First-principles data

Within HISS, Ni$_3$Ga [I4/mmm, No. 139] is found to have an average v$_F$ of 5.592 10⁵ m/s, a modulus of rigidity (Hill average) of 68.45 GPa, a Young's modulus (Voigt–Reuss–Hill average) of 184.9 GPa, a c$_{11}$ of 295.5 GPa, a c$_{12}$ of 125.0 GPa and a c$_{13}$ of 196.0 GPa.
Ga$_5$AlN$_4$As$_2$ [Cm, No. 8] was studied in r2SCAN meta-GGA, where its average volume per atom equals 14.4 Å³/atom.
Within r2SCAN meta-GGA, Ta$_2$Nb$_4$As$_3$Sb$_3$ [Cm, No. 8] is found to have a mean distance between the antimony site and the 6 closest atoms of 2.781 Å.
L12 Cu3Ag [Pm-3m] was studied in r2SCAN meta-GGA, where its mass density equals 9.549 g cm⁻³, its nearest-neighbor distance averaged over all atoms equals 2.638 Å, its a equals 3.730 Å and its mean distance between the copper site and the 12 closest atoms equals 2.638 Å.
Within HSE06+D3, C4H6N2S2Sn [Pmmn] is found to have an average volume per atom of 14.2 Å³/atom. In experiments on it, the volume is 13.92 Å³/atom (174 K, diffraction).
Within r²SCAN+D3(BJ), C$_{22}$H$_{18}$Cl$_2$N$_2$Pd [P-1, No. 2] is found to have an a of 6.495 Å, a unit cell dimension c of 10.67 Å, a mass density of 1.790 g cm⁻³, a nearest-neighbor distance averaged over all atoms of 1.197 Å, a minimum first-shell distance around Pd of 2.019 Å and a distance from palladium to the furthest atom in its first coordination sphere of 2.019 Å. Experimentally, C22H18Cl2N2Pd (P-1) has a = 6.586, b = 7.314, c = 10.724 Å (single crystal, 200 K, single-crystal X-ray diffraction, on the paper's own axes).
Within r2SCAN meta-GGA, NiCu$_4$ [I4/mmm, No. 139] is found to have a DOS near E$_F$ (about ±0.2 eV) of 0.480 states/eV per atom.
Within r²SCAN+D3(BJ), C$_{10}$H$_6$Te$_2$ [P-1, No. 2] (remark: doubtful: the cell isn't fully relaxed) is found to have a theoretical direct gap E$_g$,dir of 2.207 eV.
Within r2SCAN meta-GGA, Sc$_2$PSbO$_8$ [Cmmm, No. 65] is found to have a transverse sound velocity v$_t$ of the polycrystalline aggregate of 4.883 km s⁻¹ and an elastic-constant Debye temperature T$_D$ of 735.1 K.
Within rVV10, MoW$_3$Se$_7$Te [P3m1, No. 156] is found to have a formation energy of -0.43 eV/atom.
Within DFT (PBEsol), Hf3InO [Cmcm] (on the lattice of Ti3InO) is found to have a DOS near E$_F$ (about ±0.2 eV) of 0.410 states/eV per atom.
Cs$_2$PbHgCl$_6$ [I4/mmm, No. 139] was studied in AM05, where its theoretical E$_g$ equals 1.22 eV.